DFT results

Crystal & Symmetry & Case & Method & Remark & Result & experiment \\
\hline
BaBi$_{2}$Mn$_{2}$ & I4/mmm & pressure: 0.5 GPa & DFT (r2SCAN) & - & lowest Γ-point phonon frequency excluding acoustic modes (imaginary reported as negative) 57.95 1/cm & - \\
AsBeCs$_{2}$PRb$_{2}$ & R3m & under biaxial strain of +0.75% in the (0001) plane & DFT-PBEsol & without LO-TO splitting & top zone-centre optical mode 812 1/cm & - \\
brookite titania & Pbca & uniaxially strained by -1.6% along [001] & M05-2X & - & calculated VBM–CBM gap 7.4 eV & unstrained TiO2 (brookite, Pbca): band gap = 3.2 eV (approximate) \\
CHf$_{3}$N$_{3}$Ti & P4/mmm & - & BEEF-vdW & - & E$_{form}$ -1.5 eV/atom & - \\
Heusler Co$_{2}$ScSn & - & - & PBEsol+SOC & - & density of electronic states g(E) within roughly 0.2 eV on either side of the Fermi level 0.393 states/eV per atom; largest local magnetic moment (spin contribution) 0.638 Bohr magnetons; largest single-atom μ$_{orb}$ (magnitude) 0.029 Bohr magnetons & ordered moment = 0.55 μB (for Co, magnetization at 5 K) \\
lanthanum fluoride sulfide (LaSF) & P$\bar{6}$m2 & lattice parameters set to LaSeF values & DFT (r2SCAN) & - & average nearest-neighbor distance 2.683 Å; mean S-site bond distance (CN = 12) 3.206 Å & - \\
černýite (CCdTS) & - & uniaxially strained by +2.4% along [100] & hybrid DFT (HSE06) & - & calculated smallest direct gap 1.150 eV; strain energy 1.690 meV per atom; σ (uniaxial, tension positive) 1.081 GPa & unstrained Cu2CdSnS4 (tetragonal, I-42m): band gap = 1.38 eV \\
BaSe$_{6}$Ta$_{2}$ & P$\bar{3}$1m & - & BLYP & - & lowest Γ-point phonon frequency excluding acoustic modes (imaginary reported as negative) -74.02 1/cm & - \\
CuRh$_{2}$RuZr$_{8}$ & I4/mmm & - & DFT-PBEsol & - & volume 19 Å^3/atom & - \\
Cu$_{2}$SrTe$_{2}$ & I4/mmm & - & DFT-PBEsol & doubtful: the cell is unstable against strain in DFT & elastic stiffness coefficient c$_{11}$ 106.2 GPa; elastic stiffness coefficient c$_{12}$ 17.59 GPa; elastic stiffness coefficient c$_{13}$ 37.63 GPa; elastic stiffness coefficient c$_{33}$ 99.20 GPa; elastic stiffness coefficient c$_{44}$ -12.57 GPa & - \\
Ir$_{2}$MoTa & Cmmm & - & MS-B86bl & - & volume 15 Å^3/atom & - \\
CuSn$_{2}$ & Fm$\bar{3}$m & - & PET-OMat-S (machine-learned potential) & - & lowest Γ-point phonon frequency excluding acoustic modes (imaginary reported as negative) 99.68 1/cm & - \\
Hg3SeTe2 & I-4m2 & -2.25% uniaxial strain along [100], other dimensions held & BEEF-vdW & - & strain energy 2.921 meV per atom; σ (uniaxial, tension positive) -1.173 GPa & - \\
CNZr$_{2}$ & P3m1 & lattice parameters set to Ti$_{2}$CN values & optB88-vdW & - & density of electronic states g(E) within roughly 0.4 eV on either side of the Fermi level 0.208 states/eV per atom & - \\
Ta2W2Re & I4mm & - & DFT-PBEsol & without LO-TO splitting & top zone-centre optical mode 212 1/cm & - \\
Al$_{3}$AsP$_{2}$ & I$\bar{4}$m2 & - & DFT (r2SCAN) & - & a-axis lattice constant 3.917 Å; lattice parameter c 16.61 Å; volumetric mass density 2.838 g/cm³; average nearest-neighbor distance 2.389 Å; shortest As–neighbor distance in the first coordination shell 2.436 Å; longest center-to-vertex distance in the As coordination polyhedron 2.436 Å & - \\
MgNSr$_{3}$ & Pm$\bar{3}$m & - & hybrid DFT (HSE06) & - & E$_{form}$ -0.2 eV/atom & - \\
S$_{3}$Se$_{2}$Sn$_{5}$ & R$\bar{3}$m & lattice parameters set to Pb$_{5}$S$_{3}$Se$_{2}$ values & DFT-PBEsol & - & average nearest-neighbor distance 2.983 Å; mean Sn-site bond distance (CN = 6) 2.991 Å & - \\
Cu$_{2}$NiTa$_{4}$ & Cmmm & - & SevenNet-l3i5 (machine-learned potential) & - & volume 15 Å^3/atom & - \\
Al$_{4}$As$_{2}$NP & I$\bar{4}$ & - & DFT (r2SCAN) & - & E$_{form}$ -0.8 eV/atom & - \\
GaAl3N4 & R3m & - & DFT (r2SCAN) & - & static dielectric constant ε$_{0}$ 8 & - \\
AlHfV & P4/nmm & - & DFT-PBEsol & - & volume 17 Å^3/atom & - \\
AgCuGeS$_{4}$Zn & I$\bar{4}$ & - & DFT (LDA) & - & volume 19 Å^3/atom & - \\
BaCdO$_{4}$Sn & Pmc2$_{1}$ & - & DFT-PBEsol & - & average electronic part of the relative permittivity 4.565; static refractive index n(0) averaged over directions 2.137 & - \\
S$_{8}$Ti$_{3}$Zr & R$\bar{3}$m & pressure: 1.5 GPa & PET-OMat-S (machine-learned potential) & - & lowest Γ-point phonon frequency excluding acoustic modes (imaginary reported as negative) -78.86 1/cm & - \\
Cd3ZnSeTe3 & R3m & - & DFT (r2SCAN) & - & effective mass of electrons 0.10 mₑ & - \\
Mg2Co3As & R-3m & - & DFT-PBEsol & - & E$_{form}$ -0.2 eV/atom & - \\
AgAuPt$_{2}$Zr$_{8}$ & I4/mmm & - & PET-OMat-S (machine-learned potential) & - & transverse acoustic velocity v$_{T}$ in polycrystalline form 2.162 km s⁻¹; elastic Debye temperature θ$_{D}$ 262.6 K & - \\
BiGa$_{2}$Sb & I$\bar{4}$2d & - & PET-OMAD-S (machine-learned potential) & - & G$_{Hill}$ 21.29 GPa; Young's modulus (Voigt–Reuss–Hill average) 54.85 GPa; elastic stiffness coefficient c$_{11}$ 61.29 GPa; elastic stiffness coefficient c$_{12}$ 34.20 GPa; elastic stiffness coefficient c$_{13}$ 34.09 GPa; elastic stiffness coefficient c$_{33}$ 61.45 GPa & - \\
Nb$_{3}$S$_{8}$Se & C2/m & - & r²SCAN+D3(BJ) & - & lowest Γ-point phonon frequency excluding acoustic modes (imaginary reported as negative) 32.53 1/cm & - \\
AgLuZn$_{2}$ & Fm$\bar{3}$m & - & r²SCAN+SOC & - & E$_{form}$ -0.3 eV/atom & - \\
AgSnTi & F$\bar{4}$3m & - & DFT (r2SCAN) & not the ground state & magnetic moment 0.3 μB per atom & - \\